Benchmark for NaAgV2O4F4 (P2/c)

### Volume
| source | value | notes |
|---|---|---|
| r2SCAN | 12.32 Å³/atom | calculated |
| experiment | 12.42 Å³/atom | 100 K, diffraction |